| formula | symmetry | system | method | remark | E_form [eV/atom] | expt. |
|---|---|---|---|---|---|---|
| rutile germanium oxide | - | - | PBE | doubtful: it includes the strain energy of another functional's geometry | -1.56 | formation enthalpy -138.7 kcal/mol, or -2.005 eV/atom (tetragonal, 298 K) |
| Be2CdTe3 | C222 | - | PET-OMat-S (machine-learned potential) | - | -0.18 | - |
| PtNbSe4 | C2/m | - | vdW-DF2 | - | -0.49 | - |
| NiCoGeSi | P4mm | - | SevenNet-0 (machine-learned potential) | - | -0.33 | - |
| Ca6CN2Te | P4/mmm | - | MACE-MPA-0 (machine-learned potential) | - | -0.58 | - |
| GeCu2O4 | I-42m | - | AM05 | - | -0.80 | - |
| Co3TaNb2 | Cm | - | PET-OMat-S (machine-learned potential) | - | -0.01 | - |
| 2H-WSe2 | P63/mmc | - | LDA | - | -0.53 | formation enthalpy -185.3 kJ/mol (298 K) |
| AuLiSb | P-43m | - | r2SCAN | - | -0.27 | - |
| CrZrHfN3 | I4mm | - | MACE-MPA-0 (machine-learned potential) | - | -1.32 | - |
| TiNbO4 | P-4m2 | - | PBE | - | -2.67 | - |
| CuWK2F6 | Fm-3m | - | PBE | doubtful | -2.06 | - |
| Al5PAs2Sb2 | Cm | - | PBE+D3(BJ) | doubtful: it includes the strain energy of another functional's geometry | -0.28 | - |
| BaPO2I | Cmcm | - | r²SCAN+D3(BJ) | - | -2.07 | - |
| Sn4GeSiO8 | P3m1 | - | PBEsol | - | -1.48 | - |
| ZnMn3O4 | R-3m | - | PBE | doubtful: it includes the strain energy of another functional's geometry | -1.24 | - |
| CoCr3As4 | P2/m | - | PET-OMat-S (machine-learned potential) | - | -0.15 | - |
| PbCdS2 | P4/mmm | - | PBE | - | -0.46 | - |
| Mn3HgTe4 | P-3m1 | - | PBE | - | -0.09 | - |
| Co2CdMgO4 | Pm | - | PBEsol | not the ground state | -1.19 | - |
| PbCd5S2Se4 | Cm | - | LDA | doubtful: it includes the strain energy of another functional's geometry | -0.49 | - |
| Co2IrSi6 | P-3m1 | - | LAK | doubtful: it includes the strain energy of another functional's geometry | -0.26 | - |
| Y2Te2S | - | 2D form | PBE+rVV10L | doubtful: it includes the strain energy of another functional's geometry | -1.50 | - |
| BeNaAs | P63/mmc | - | SevenNet-l3i5 (machine-learned potential) | - | -0.41 | - |